Computed values

* InAuO [P4/mmm, no. 123]: AM05 mean atomic volume 17.2 Å³/atom
* GeBiSb3Te7 [P3m1, no. 156]: rev-vdW-DF2 mean atomic volume 32.1 Å³/atom
* Ag3In3SnSb [Pm], -2.4% biaxial strain in the (010) plane: DFT (PBE) mean atomic volume 24.5 Å³/atom
* WMoSi4 [P2]: PET-OMat-S (machine-learned potential) mean atomic volume 13.6 Å³/atom
* zinc-blende GaP [F-43m]: GFN1-xTB (tight binding) mean atomic volume 22.5 Å³/atom; vs measured: volume 20.24 Å³/atom (diffraction)
* CaZrPd4Bi2 [R-3m], at 2 GPa: DFT (PBEsol) mean atomic volume 19.3 Å³/atom
* NaHF2 [R-3m, no. 166], -1.2% [0001] uniaxial strain: PBE+D3(BJ) mean atomic volume 12.3 Å³/atom; vs measured: unstrained NaHF2 (R-3m): volume 11.98 Å³/atom (diffraction)
* ordered Si0.125Ge0.875 [P-43m, no. 215]: DFT (PBE) mean atomic volume 23.5 Å³/atom